r2SCAN gives Hg₂S₃SeZn₂ (#156) a lowest zone-center optical phonon frequency (negative if imaginary) of 12.89 cm-1.
HSE06 gives CdMgTe₂ (#160) (-2% strain applied along the [0001] axis) a cell parameter a of 4.634 angstrom, a c-axis lattice parameter of 22.06 angstrom, a crystal density of 4.759 g/cc, a mean NN distance of 2.794 angstrom, a shortest Te–X distance (X in the first shell) of 2.775 angstrom and a distance from Te to its farthest first-shell neighbor of 2.832 angstrom.
PBEsol+SOC gives MnHfF6 (R-3) a net magnetization of 0.62 μB/atom.
r2SCAN predicts that Cu₂In₂TiZn₂Zr (#115) has a crystal density of 7.940 g/cc, a mean NN distance of 2.746 angstrom, a cell parameter a of 4.518 angstrom, a c-axis lattice parameter of 6.421 angstrom and an average nearest-neighbor distance at the 14-coordinate Zn site of 2.955 angstrom.
r2SCAN+SOC gives Rh6Cu3SnSi2 (Immm) (remark: doubtful: it includes the strain energy of another functional's geometry) an energy relative to the composition-weighted average of Rh₂CuSi and Rh₂CuSn in their Fm3̄m forms of 10.93 meV atom⁻¹.
LDA predicts that HfPtS₆W (#156) has an electronic DOS in a window of about ±0.2 eV centered on the Fermi energy of 0.193 states/eV per atom.
HISS gives AgPd₁₀Zn (#12) a computed E_g of 0.00 eV.
PET-OMat-S (machine-learned potential) predicts that LaPt (#63) has an average volume per atom of 25.5 A^3/atom.
r2SCAN predicts that MgZnSi2Sb4 (I-4) has a hole effective mass m_h* harmonically averaged over directions of 0.150 mₑ.
HSE06+D3(BJ) gives AgAuBr₂Cl₂ (#2) (under biaxial strain of -4.5% in the (001) plane) a computed smallest direct gap of 1.345 eV.
PET-OMat-S (machine-learned potential) predicts that Al₂La₂NiPd₃ (#156) has an average volume per atom of 20.5 A^3/atom.
SevenNet-l3i5 (machine-learned potential) predicts that V2WTi2 (R-3m) has a lowest zone-center optical phonon frequency (negative if imaginary) of 101.0 cm-1.
HSE06 gives GeS₂ (#92) a computed smallest direct gap of 3.417 eV.
HSE06 predicts that Cd2SnPbBi4 (I-4) has a computed E_g of 0.00 eV.
SevenNet-l3i5 (machine-learned potential) predicts that BrClH₂O₂Rb₄ (#6) has a bulk elastic modulus of 11 GPa.
r2SCAN predicts that wurtzite MgTe has an average volume per atom of 33.7 A^3/atom. In the lab, MgTe (P63mc) shows a volume of 33.00 Å³/atom (diffraction).